MnO in R-3m, no. 166, uniaxial strain ∥ [11-20]: -1% by rigid-ion Morse (force field) (remark: doubtful) → energy relative to the unstrained cell 0.666 meV/atom, uniaxial stress, positive in tension -1.959 GPa
ordered In0.75Ga0.25P in P-4m2, no. 115, under biaxial strain of -0.8% in the (001) plane by HSE06@PBE → computed smallest direct gap 1.325 eV; vs measured: In0.75Ga0.25P (P63mc): band gap 1.6 eV (nanostructure, 10 K, photoluminescence assigned to band-to-band emission)
SnGe2N4 in Imma, no. 74, under biaxial strain of +0.75% in the (001) plane by PET-MAD-S 1.6 (machine-learned potential) → volume 11.1 Å³ per atom
TaWMo2Se8 in Cm by GFN1-xTB (tight binding) → lowest optical phonon at the zone centre (negative if imaginary) 17.54 cm⁻¹
Be12Ta in I4/mmm, no. 139 by WC → density of states within about 0.4 eV of the Fermi level 0.192 states/eV per atom
NbMoSi4 in Cmme, no. 67 by PET-OMAD-S (machine-learned potential) → lowest optical phonon at the zone centre (negative if imaginary) 133.6 cm⁻¹
calcite-type ScBO3 in R-3c, no. 167 by r²SCAN → computed smallest direct gap 4.806 eV
NbPbS2 in P6_3/mmc, no. 194 by PET-OMAD-S (machine-learned potential) → volume 21.3 Å³ per atom
Pr3Ni4Ge4 in Immm, no. 71 by PBE → volume 19.0 Å³ per atom
Mo2Nb4C3N3 in P3m1, no. 156 by r²SCAN → computed band gap 0.00 eV
Cd6TeS2Se3 in C2 by PBE → computed smallest direct gap 0.512 eV
Cd4SiS6 in Cc, no. 9, +5.4% [010]/[100] shear strain by HSE06+D3(BJ) → computed band gap 2.60 eV; vs measured: unstrained Cd4SiS6 (monoclinic, Cc): band gap 2.75 eV
In2B2N3P in Amm2, no. 38 by PBE (remark: doubtful: it includes the strain energy of another functional's geometry) → formation energy 0.26 eV per atom
RuBC in P-6m2 by PBE (remark: not the ground state) → spin polarisation near the Fermi level -5.65 %, largest spin moment on one atom 0.834 μB
Ba3AlPO7 in P6_3mc, no. 186 by PBEsol → electron effective mass 0.51 electron masses
La2ScTiO6 in P4/mmm, no. 123 by MACE-MPA-0 (machine-learned potential) → volume 12.9 Å³ per atom
GeSSe, two-dimensional crystal by HSE06 (remark: doubtful) → electron affinity 5.74 eV
PdSi in Pm-3m, no. 221 by PET-OMat-S (machine-learned potential) → volume 14.3 Å³ per atom; vs measured: PdSi (Pnma): volume 14.51 Å³/atom (diffraction)
BGaAl2Sb4 in Cm, no. 8 by PET-MAD-S 1.6 (machine-learned potential) → volume 26.2 Å³ per atom
BaPbHf2O6 in Pmm2, no. 25, uniaxial strain ∥ [001]: +0.8% by HSE06@PBE → computed smallest direct gap 5.022 eV
PdAu2Cu3Sn2 in Pm, no. 6 by revTPSS → density of states within about 0.2 eV of the Fermi level 0.289 states/eV per atom
Hg3S2Se in Imm2, no. 44 by PBEsol → volume 26.5 Å³ per atom
ordered Hf0.75Zr0.25O2 in P-4m2, no. 115, under biaxial strain of +2.4% in the (001) plane by RPBE → electron effective mass 1.00 electron masses
pyrite-type OsS2 in Pa-3, no. 205 by vdW-DF → shear modulus (Hill average) 124.5 GPa, Young's modulus (Hill average) 298.6 GPa, elastic constant C11 393.1 GPa, elastic constant C12 51.27 GPa, elastic constant C44 100.6 GPa, Poisson's ratio (Hill average) 0.199
HfNbCN in R3m, no. 160 by PBEsol → density of states within about 0.4 eV of the Fermi level 0.322 states/eV per atom
PbCo2CO in Fmmm, no. 69 by PBE → density of states within about 0.2 eV of the Fermi level 0.479 states/eV per atom, spin polarisation near the Fermi level -3.93 %, largest spin moment on one atom 0.156 μB
TeO2, sheet by HSE06@PBE → electron affinity 3.14 eV
BaTe3 in P-42_1m, no. 113 by vdW-DF2 → volume 40.6 Å³ per atom
Ta2NbGe6 in C222, no. 21 by BLYP → density of states within about 0.2 eV of the Fermi level 0.387 states/eV per atom
AuMnP in P-62m, no. 189, constrained to the CuMnP lattice by PBEsol → density of states within about 0.2 eV of the Fermi level 0.442 states/eV per atom, spin polarisation near the Fermi level -63.67 %, largest spin moment on one atom 1.398 μB
ScAlB2N4 in Pm, no. 6, -3% axial strain along [001] at fixed cross-section by PBEsol → energy relative to the unstrained cell 10.61 meV/atom, uniaxial stress, positive in tension -12.85 GPa
Mn3NiSi2O8 in Imma, no. 74 by PBE+U → lattice constant a 5.879 Å, lattice constant b 11.85 Å, lattice constant c 8.654 Å